6H-perovskite Ba3SmIr2O9: theory against experiment

Volume. Measurements give 14.98 Å³/atom (diffraction). Calculations give 14.92 Å³/atom with r²SCAN.